Compound	Symmetry	System	measured	Functional	Remark	Result
Na3TaSSe3	R3m	-	-	PBEsol	-	bulk elastic modulus 8 GPa
ordered LiBa₀.₅Ca₀.₅P	P3̄m1	-	-	r2SCAN	-	formation enthalpy -1.15 eV atom⁻¹
Cs₃Ag₂Cl₂Br₃	I4/mmm	uniaxial strain ∥ [110]: -2%	-	HSE06	-	computed band gap 3.61 eV
YAgSe₂ (yttrium silver selenide)	P3̄m1	-	-	PBEsol	-	computed band gap 0.80 eV
intermetallic TiCr₅	C2/m	-	-	HISS	-	computed band gap 0.00 eV
CdPb₂Se₃ (cadmium lead selenide)	P3̄m1	-	-	PBEsol	-	orientationally averaged effective hole mass (harmonic average) 0.306 m_e; Voigt–Reuss–Hill shear modulus 23.62 GPa; isotropic Young's modulus in the Voigt–Reuss–Hill (VRH) scheme 62.56 GPa; C11 88.00 GPa; C12 43.87 GPa
ordered In₀.₄Ga₀.₆P₀.₈Sb₀.₂	R3m	biaxially strained by +1.6% in the (0001) plane, cell otherwise fixed	-	PET-MAD-S 1.6 (machine-learned potential)	-	E_strain 5.811 meV/atom; mean biaxial stress (tension positive) 2.331 GPa
Ni6SnPb	Cmmm	-	-	HISS+SOC	-	cell volume per atom 12.6 Å³ per atom
PbGe2F6	C2/m	-	-	LDA	-	electron effective mass 0.67 m_e
Ti2HfNbC4	P4mm	-	-	r2SCAN	-	phonon resistivity ρ_ph perpendicular to c at T = 300 K 22.80 micro-ohm cm; 300 K lattice-scattering resistivity along c 17.49 micro-ohm cm; λ_ep 0.466; electron mean free path at 300 K 7.369 nm
intermetallic Rh₅Ni	P4/mmm	-	-	HSE06	-	formation enthalpy 0.05 eV atom⁻¹
low cristobalite (SiO₂)	-	(110) plane strained biaxially by +2%	unstrained SiO2 (P41212): volume = 14.27 Å³/atom (diffraction)	HSE06	-	cell volume per atom 15.8 Å³ per atom
Sr₂BeAs₂ (strontium beryllium arsenide)	Cmc2₁	-	-	r2SCAN	without LO-TO splitting	top zone-centre optical mode 528 cm-1
Fr₂K₂OCl₂	I4/mmm	-	-	r2SCAN+D3(BJ)-ATM	-	lowest zone-center optical phonon frequency (negative if imaginary) 28.37 cm-1; average ε_∞ 2.814; long-wavelength refractive index n_∞ averaged over polarisation directions 1.678
ordered ZrS₀.₇₅Se₀.₂₅Te	P3m1	-	-	rVV10	-	density of electronic states g(E) within roughly 0.4 eV on either side of the Fermi level 0.349 states/eV per atom; Voigt–Reuss–Hill shear modulus 15.63 GPa; isotropic Young's modulus in the Voigt–Reuss–Hill (VRH) scheme 40.26 GPa; C11 84.57 GPa; C12 22.07 GPa; C13 14.23 GPa
In2Ga3P3As2	R3m	-	-	PBEsol	-	Voigt–Reuss–Hill shear modulus 38.06 GPa; isotropic Young's modulus in the Voigt–Reuss–Hill (VRH) scheme 96.47 GPa; C11 124.1 GPa; C12 42.89 GPa; C13 36.66 GPa; C33 141.9 GPa